crystal	space group	case	method	remark	result	measured
Ta2VCN2	Cm	-	SG4	-	atomic volume 10.1 Å³ per atom	-
Y4Sb2S3	P-3m1	-	LDA	-	DOS within ~0.2 eV of E$_F$ 0.145 states/eV per atom	-
NbSr$_2$O$_4$	I4/mmm, No. 139	+2% [110] uniaxial strain	HSEsol	-	atomic volume 14.2 Å³ per atom	-
MoSSe	Cm	-	HSE06+D3(BJ)	without LO-TO splitting	highest Γ-point phonon frequency 467 cm-1	MoSSe (Janus 2H-type monolayer, P3m1): highest zone-centre phonon = 444 cm⁻¹ (monolayer, 10 K, Raman)
Zn2As2O7	C2/m	at 15 GPa	r2SCAN	-	wavenumber of the lowest-lying optical phonon at the Brillouin zone centre (negative if imaginary) -124.1 cm-1	-
PtPdIr$_8$	P4/m, No. 83	-	PBEsol	-	polycrystalline longitudinal sound velocity 5.369 km s⁻¹; v$_t$ (polycrystal) 3.038 km s⁻¹; Debye temperature from elastic wave velocities 415.7 K	-
AuPtCoMn	Pmmm, No. 47	-	r2SCAN	not the ground state	DOS within ~0.4 eV of E$_F$ 0.412 states/eV per atom; highest zone-center phonon frequency of the computed cell 235.9 cm-1; maximum atom-resolved spin moment 4.250 Bohr magnetons	-
hexagonal La$_2$O$_3$	P$\bar{3}$m1, No. 164	(10$\bar{1}$0) plane strained biaxially by +1.6%	PBEsol	-	calculated minimum direct energy gap 3.874 eV	La2O3 (C-form, Ia-3): optical gap = 5.6 eV (film, onset of strong absorption, UV absorption edge)